Calculated properties

Crystal  Space group  Case  Theory  Remark  Result  experiment
K6Si2O7  P21/c  +4.5% equibiaxial strain in (100)  PBE  -  computed bandgap 3.19 eV  -
Ba2ZrTiO6  P4/mmm  -  RPBE  -  m_h* (harmonic average over directions) 1.309 m₀  -
LaY5Al2O12  Cm  -  mBJ  -  computed direct band gap 5.489 eV  -
NbOS  Cmmm  under 3 GPa  PBE  -  atomic volume 15.4 Å³/atom  -
tetragonal pentatantalum trisilicide  -  -  PET-OMat-S (machine-learned potential)  -  atomic volume 16.0 Å³/atom  volume = 15.44 Å³/atom (diffraction)
SnGeSeTe  R3m  -  optB88-vdW  -  lowest ω_opt(Γ) (< 0 if imaginary) 56.83 1/cm  -
Y3Sc2GaN6  P3m1  -1.6% biaxial strain in the (11-20) plane  PBEsol  -  computed direct band gap 0.788 eV  -
YSc4N5  I4/m  -1% equibiaxial strain in (110)  PET-MAD-S 1.6 (machine-learned potential)  -  lowest ω_opt(Γ) (< 0 if imaginary) 204.9 1/cm  -
Sc2TaNbO8  P2  -  r2SCAN  doubtful  m_h* (harmonic average over directions) 2.534 m₀  -
TaNbAsP  Imm2  -1.6% biaxial strain in the (100) plane  PBEsol  -  computed bandgap 0.00 eV  -
fcc yttrium  -  -  MACE-MPA-0 (machine-learned potential)  -  bulk elastic modulus 42 GPa  Y (P63/mmc): bulk modulus = 41.2 GPa (298 K)
W2MoS3Se3  Cm  -  HSE06@PBE  -  computed bandgap 1.28 eV  -
wurtzite BeTe  P63mc  -  AM05  -  lowest ω_opt(Γ) (< 0 if imaginary) 65.47 1/cm  -
LuBiTi2O6  P4/mmm  at 6 GPa  LDA  -  atomic volume 11.1 Å³/atom  -
Sc3InGa2N6  C2/c  -  PET-OMAD-S (machine-learned potential)  -  Voigt–Reuss–Hill shear modulus 112.0 GPa; Young's modulus (Voigt–Reuss–Hill average) 284.2 GPa; maximum zone-centre phonon frequency ω_max of the modelled cell 631.8 1/cm; energy relative to the ordered C2 structure -8.098 meV per atom; VRH Poisson's ratio 0.269; longitudinal wave velocity of the polycrystalline aggregate 7.658 km/s  -
HfZrTiSe6  -  two-dimensional (2D) nanosheet  PBE  -  formation energy from the elements -1.26 eV/atom  -
GeInSbTe4  -  two-dimensional (2D) nanosheet, at the lattice parameters of GeBiSbTe4  LDA  doubtful  electron affinity 5.11 eV  -
HfNbTi2Si4  Pmm2  at 6 GPa  PBE  -  maximum distance from Ti to its first-shell neighbors 2.925 angstrom; dilatation ΔV/V -4.264 %  -
GaIn3As3Sb  Pmm2  -  PBEsol  -  mass density 5.579 g/cm³; average nearest-neighbor distance 2.610 angstrom; lattice parameter a 4.305 angstrom; unit-cell edge length b 4.312 angstrom; cell length c 12.20 angstrom; mean distance d_avg of the 4 nearest atoms from the In site 2.683 angstrom  -
CdMnSeTe  R3m  FM ordering  PBEsol  -  total magnetic moment per atom 1.25 Bohr magnetons per atom  -
Ag2CuSn  P3m1  under 10 GPa  r2SCAN  -  Fermi-surface average of v_F 9.862 10⁵ m/s  -
LaYSc2O6  Cm  -  PBEsol  -  electron band mass 1.38 m₀  -
barium bromide (BaBr2)  Fm-3m  at the lattice parameters of BaCl2  PET-MAD-S 1.6 (machine-learned potential)  -  bulk elastic modulus 51 GPa  unstrained BaBr2 (Pnma): bulk modulus = 38.6 GPa
zinc oxide (ZnO)  -  [0001] axis strained uniaxially by +1.2%  LDA  -  atomic volume 11.4 Å³/atom  unstrained ZnO (P63mc): volume = 11.90 Å³/atom (293 K, diffraction)